HSE run on OsGe in P213 finished: calculated band gap = 0.98 eV
vdW-DF-cx run on tetragonal InGaTe2 in P4/ncc finished: density of states within about 0.4 eV of the Fermi level = 0.115 states/eV per atom
SevenNet-l3i5 (machine-learned potential) run on cubic SrPbTa2O6 in Fm-3m finished: elastic Debye temperature = 377.4 K
GGA-PBEsol run on orthorhombic HfTi5Si6 in Pmmm finished: formation energy = -0.59 eV/atom
PET-MAD-S 1.6 (machine-learned potential) run on tetragonal YAgOS in I-4m2 finished: volume = 18.0 Å³/atom
GGA-PBEsol run on tetragonal GeBiSbS4 in I-4m2 finished: volume = 23.4 Å³/atom
GFN1-xTB (tight binding) run on hexagonal MoWS4 in P-6m2, under 1 GPa finished: volume = 17.0 Å³/atom
r²SCAN run on rutile tungsten dioxide finished: density of states within about 0.2 eV of the Fermi level = 0.241 states/eV per atom
PW91 run on PdNi3 in Cmmm finished: lowest optical phonon at the zone centre (negative if imaginary) = 67.20 cm⁻¹
GGA-PBE run on rhombohedral MgCdZn2O4 in R3m, (0001) biaxial strain, ε = +1.5% finished: lattice constant a = 3.389 Å, lattice constant c = 32.95 Å, density = 5.038 g/cm³, mean distance to the nearest neighbour = 2.020 Å, shortest distance from Mg to its first shell of neighbours = 1.971 Å, longest distance from Mg to its first shell of neighbours = 2.041 Å
rev-vdW-DF2 run on trigonal WMoTa2S8 in P3m1 finished: density of states within about 0.4 eV of the Fermi level = 0.316 states/eV per atom
MS2 run on trigonal InGa2P2As in P3m1, under 2 GPa finished: volume = 22.5 Å³/atom
GGA-PBEsol run on Ag2TaNbO6 in R3, +1% biaxial strain in the (0001) plane finished: hole mass (harmonic mean over directions) = 1.849 m_e, energy relative to the unstrained cell = 1.564 meV/atom, mean in-plane stress, positive in tension = 2.296 GPa
GGA-PBEsol run on cubic Sr4Cl5F3 in P-43m finished: volume = 23.7 Å³/atom
r²SCAN run on trigonal Ga3Al5As8 in P3m1, P3m1 configuration, 12% heteroatomic pairs finished: density = 4.289 g/cm³, mean distance to the nearest neighbour = 2.454 Å, lattice constant a = 4.001 Å, lattice constant c = 26.34 Å
GGA-PBEsol run on CdAg2Sn in F-43m finished: mean Fermi velocity = 9.603 10⁵ m/s
GW (G₀W₀@PBE) run on orthorhombic CdZnF4 in Cmmm, under 12 GPa finished: calculated smallest direct gap = 6.245 eV
r²SCAN run on ScAlO3 in R-3c finished: lattice constant a = 5.118 Å, lattice constant c = 12.45 Å, density = 4.230 g/cm³, mean distance to the nearest neighbour = 1.911 Å, shortest distance from Al to another atom = 1.882 Å [measured: ScAlO3 (perovskite, Pnma): density = 4.28 g/cm³]
MACE-MPA-0 (machine-learned potential) run on L12 MgAg3 in Pm-3m, +1% biaxial strain in the (001) plane finished: volume = 18.2 Å³/atom [measured: unstrained MgAg3 (Pm-3m): volume = 17.34 Å³/atom (diffraction)]
GGA-PBEsol run on NbSiC2 in P3m1 finished: density = 4.968 g/cm³, mean distance to the nearest neighbour = 1.957 Å, lattice constant a = 3.201 Å, lattice constant c = 16.38 Å, mean distance from the Nb site to its 4 nearest neighbours = 2.061 Å
SCAN run on cubic Ba2ZrTiO6 in Fm-3m finished: volume = 13.7 Å³/atom
r²SCAN run on tetragonal cadmium fluoride (CdF2) in P42/mnm finished: energy relative to the P6222 structure = -303.2 meV/atom
AM05 run on AgNbO3 in C2/m finished: calculated band gap = 1.33 eV [measured: AgNbO3 (phase not stated): band gap = 2.86 eV]
GGA-PBEsol run on orthorhombic In4Ga4As3Sb5 in Pmm2 finished: lattice constant a = 4.350 Å, lattice constant b = 4.356 Å, lattice constant c = 24.64 Å, density = 5.591 g/cm³, mean distance to the nearest neighbour = 2.620 Å
PBE+D3(BJ) run on HfTe2 in P-3m1, -2% biaxial strain in the (0001) plane finished: lattice constant a = 3.811 Å, lattice constant c = 6.636 Å, density = 8.629 g/cm³, mean distance to the nearest neighbour = 2.859 Å, shortest distance from Te to its first shell of neighbours = 2.859 Å, longest distance from Te to its first shell of neighbours = 2.859 Å [measured: unstrained HfTe2 (hexagonal, P-3m1): a = 3.95, c = 6.66 Å]
rev-vdW-DF2 run on monoclinic Pt3PdGeSi3 in Pm, (010) biaxial strain, ε = +0.5% finished: volume = 15.8 Å³/atom
GGA-PBE run on cubic tungsten triselenide (WSe3) in Pm-3m finished: volume = 30.2 Å³/atom
revPBE run on rhombohedral In2GaAlO6 in R3, uniaxial strain ε = -1% along [0001] finished: electron effective mass = 0.24 m_e
RPBE run on rhombohedral NbMo in R-3m finished: density of states within about 0.2 eV of the Fermi level = 0.931 states/eV per atom
GGA-PBEsol run on tetragonal Ca2TeSe in P4/mmm finished: energy relative to the P4/nmm order = 1.922 meV/atom
GGA-PBE run on trigonal sulfur (S) in P3121 finished: shear modulus (Hill average) = 3.71 GPa, Young's modulus (Hill average) = 9.28 GPa, elastic constant C11 = 1.71 GPa, elastic constant C12 = 0.60 GPa, elastic constant C13 = 1.03 GPa [measured: S (Fddd): Young's modulus = 19.5 GPa; S (orthorhombic, Fddd): shear modulus = 5.3 GPa (single crystal, 298 K, isotropic aggregate value)]
SevenNet-l3i5 (machine-learned potential) run on tetragonal Mg2PtZn in P4/mmm (remark: doubtful: it relaxed to a cell whose proportions differ from the given one's by over 8%) finished: elastic constant C44 = 35.62 GPa, Poisson's ratio (Hill average) = 0.423